Calculated properties

DFT (LDA) predicts that monoclinic O₂Sn (space group C2/m) has a volume of 14 A^3/atom. Experiment gives O2Sn (P42/mnm) a volume of 11.92 Å³/atom (diffraction).

DFT-PBEsol gives Mg4LaY (space group F-43m) a volume of 26 A^3/atom.

DFT-HSE06 predicts that tetragonal Ti₃VW₂ (space group P4/mmm) (remark: not the ground state; doubtful: it relaxed to a cell whose proportions differ from the given one's by over 8%) has a volume of 16 A^3/atom.

DFT-r2SCAN gives tetragonal AsBaMn₂N (space group I4mm) (remark: doubtful) a volume of 17 A^3/atom.

DFT-r2SCAN predicts that monoclinic CMo₂NRuW (space group C2) has a volume of 12 A^3/atom.

rVV10 gives monoclinic ordered Bi₂Se₀.₅Te₂.₅ (space group C2/m) a volume of 35 A^3/atom.

r²SCAN+SOC predicts that Zr2VC (space group P-6m2) has a volume of 16 A^3/atom.

PET-OMat-S (machine-learned potential) predicts that K3Na6As2P (space group Immm) (+3% biaxial strain in the (010) plane) has a volume of 26 A^3/atom.

PET-MAD-S 1.6 (machine-learned potential) predicts that trigonal CCa₂F₂N₂ (space group P3̄m1) has a volume of 14 A^3/atom.

rVV10 predicts that monoclinic P₆Si₅Sn (space group Cm) has a volume of 22 A^3/atom.

WC gives rhombohedral CrMo₃Zr₂ (space group R3̄m) a volume of 17 A^3/atom.

DFT-r2SCAN gives tetragonal CrNNb (space group P4/nmm) (-2% uniaxial strain along [001]) a volume of 11 A^3/atom. Measurements on unstrained CrNNb (P4/nmm) find a volume of 11.36 Å³/atom (diffraction).

DFT-PBEsol gives tetragonal Au₈NiPt (space group P4/m) a volume of 16 A^3/atom.

DFT-PBEsol predicts that rhombohedral Al₂B₆Zr (space group R3̄m) has a volume of 9 A^3/atom.

PET-OMAD-S+D3(BJ) (machine-learned potential) predicts that rhombohedral ordered AlP₀.₂Sb₀.₈ (space group R3m) has a volume of 26 A^3/atom.

DFT-r2SCAN predicts that orthorhombic CuRu₂W (space group Cmcm) has a volume of 14 A^3/atom.